{"formula": "InSc3O6", "sg": "Cm", "xc": "DFT-PBE", "volume [Å³/atom]": 12.6}
{"formula": "AuHgSn8", "sg": "C222", "case": "uniaxial strain ε = -1.6% along [100]", "xc": "PET-MAD-S 1.6 (machine-learned potential)", "volume [Å³/atom]": 26.4}
{"formula": "PdNiSi2", "sg": "Pmn21", "case": "-1% biaxial strain in the (010) plane", "xc": "DFT-PBE", "volume [Å³/atom]": 13.6}
{"formula": "Ta6O13", "sg": "C2/m", "case": "+2.4% biaxial strain in the (001) plane", "xc": "SevenNet-0 (machine-learned potential)", "volume [Å³/atom]": 14.0}
{"formula": "Cd3ZnS2Se2", "sg": "Cmm2", "xc": "DFT-PBEsol", "volume [Å³/atom]": 24.9}
{"formula": "Pb2MnS3", "sg": "C2/m", "case": "biaxially strained by +0.8% in the (100) plane", "xc": "MACE-MPA-0 (machine-learned potential)", "volume [Å³/atom]": 23.7}
{"formula": "InNaO", "sg": "P4/mmm", "xc": "rVV10", "volume [Å³/atom]": 17.4}
{"formula": "Al2Pb", "sg": "I4/mmm", "xc": "DFT (r2SCAN)", "volume [Å³/atom]": 22.0}
{"formula": "ZrNb5N6", "sg": "Cmmm", "case": "pressure: 12 GPa", "xc": "PET-MAD-S 1.6 (machine-learned potential)", "volume [Å³/atom]": 10.6}
{"formula": "BaMnCu9As4", "sg": "C2/m", "xc": "DFT-PBE", "volume [Å³/atom]": 16.0}
{"formula": "Ga4AlP2As3", "sg": "R3m", "case": "biaxially strained by -0.75% in the (0001) plane", "xc": "DFT-PBEsol", "volume [Å³/atom]": 21.4}
{"formula": "rhombohedral GeSe", "sg": "R3m", "xc": "DFT-PBEsol", "volume [Å³/atom]": 21.9, "experimental value": "GeSe (Pnma): volume 22.57 Å³/atom (diffraction)"}
{"formula": "SrNi2Ge2", "sg": "I4/mmm", "case": "pressure: 9 GPa", "xc": "DFT-PBE", "volume [Å³/atom]": 16.5}
{"formula": "Pt3PdGeSi3", "sg": "Pm", "case": "biaxially strained by +0.5% in the (010) plane", "xc": "PET-MAD-S 1.6 (machine-learned potential)", "volume [Å³/atom]": 15.4}
{"formula": "AgCu2In", "sg": "F-43m", "xc": "DFT-PBEsol", "volume [Å³/atom]": 15.2}
{"formula": "WMoS4", "sg": "P-6m2", "case": "biaxially strained by +3% in the (0001) plane", "xc": "PET-OMAD-S+D3(BJ) (machine-learned potential)", "volume [Å³/atom]": 17.2}
{"formula": "CdZn4O5", "sg": "I-4m2", "xc": "DFT-PBEsol", "volume [Å³/atom]": 12.6}
{"formula": "Ga3Al2BN6", "sg": "P3m1", "xc": "PET-MAD-S 1.6 (machine-learned potential)", "volume [Å³/atom]": 10.2}
{"formula": "HfZrTiO6", "sg": "P3m1", "xc": "SevenNet-0 (machine-learned potential)", "volume [Å³/atom]": 10.6}
{"formula": "YAgOSe", "sg": "R3m", "case": "at 16 GPa", "xc": "DFT-PBEsol", "volume [Å³/atom]": 15.6}
{"formula": "L12 PtFe3", "sg": "Pm-3m", "xc": "DFT-PBE", "volume [Å³/atom]": 13.1, "experimental value": "volume 12.97 Å³/atom (diffraction)"}
{"formula": "V3GeN", "sg": "Cmcm", "case": "pressure: 7.5 GPa", "xc": "DFT (r2SCAN)", "volume [Å³/atom]": 11.3}
{"formula": "InAl4P2As3", "sg": "R3m", "case": "uniaxial strain ε = +1% along [0001]", "xc": "GFN1-xTB (tight binding)", "volume [Å³/atom]": 22.5}
{"formula": "Ba2Hf2Se3Te3", "sg": "P-6m2", "xc": "DFT-PBE", "volume [Å³/atom]": 32.4}